First-principles data

r2SCAN run on monoclinic Ti₂V₂C₃ [C2/m] finished: volume = 10.8 Å³ per atom
r2SCAN+rVV10 run on triclinic LiAcMo₆Se₆S₂ [P1] finished: volume = 20.2 Å³ per atom
r2SCAN+rVV10 run on tetragonal VGaAl₂ [I4/mmm] finished: volume = 14.4 Å³ per atom
r2SCAN+rVV10 run on rhombohedral Cs₁₁O₃Te₂ [R-3c] finished: volume = 46.0 Å³ per atom
r2SCAN run on hexagonal Rh₂(TeO₃)₃ [P6₃/m] finished: volume = 19.2 Å³ per atom
r2SCAN+rVV10 run on tetragonal PbSnTe₂ [P4/mmm] finished: volume = 33.0 Å³ per atom
r2SCAN run on orthorhombic Hf₂N₂Te [Immm] finished: volume = 19.1 Å³ per atom
r2SCAN+rVV10 run on cubic Ga₃Se₄ [P-43m] finished: volume = 25.3 Å³ per atom
rev-vdW-DF2 run on monoclinic GeC₁₁F₂₄ [Pc], no spin finished: volume = 13.9 Å³ per atom
r2SCAN run on tetragonal Al₂Zr₂S₂F₇ [I4/mmm] finished: volume = 13.9 Å³ per atom
r2SCAN run on orthorhombic Fe₆GeB₂ [Immm] finished: volume = 10.4 Å³ per atom
r2SCAN+rVV10 run on orthorhombic Cr₂HfO₈ [Cmcm] finished: volume = 15.7 Å³ per atom
r2SCAN run on full-Heusler Ru₂TaAl finished: volume = 14.5 Å³ per atom
HSE06 run on monoclinic MgPH [P2₁/m] finished: volume = 17.4 Å³ per atom
r2SCAN run on cubic Gd₃Sb₅O₁₂ [I-43m] finished: volume = 16.1 Å³ per atom [measured: volume 15.99 Å³/atom (diffraction)]
r2SCAN+rVV10 run on monoclinic La₄Pd₂ThTe₈ [P2] finished: volume = 31.2 Å³ per atom
r2SCAN run on CaC2 [I4/mmm] finished: volume = 15.9 Å³ per atom [measured: CaC2 (P-1): volume 16.32 Å³/atom (diffraction)]
r2SCAN+rVV10 run on monoclinic RbAlTe₂ [C2/c] finished: volume = 37.0 Å³ per atom
r2SCAN+rVV10 run on CuBSe2 [Pna21] finished: volume = 16.8 Å³ per atom
HSE06 run on monoclinic NaGdCoWO₆ [P2₁] finished: volume = 11.7 Å³ per atom
r2SCAN run on trigonal NaTi₁₇Ta₃C₁₄O₁₀ [P-3m1] finished: volume = 11.2 Å³ per atom
r2SCAN run on orthorhombic AlSiCN [Pmm2] finished: volume = 10.4 Å³ per atom
r2SCAN+rVV10 run on cubic Ru₂TaIn [Fm-3m] finished: volume = 15.7 Å³ per atom
r2SCAN run on orthorhombic Sc₂WO₆ [P2₁2₁2₁] finished: volume = 11.7 Å³ per atom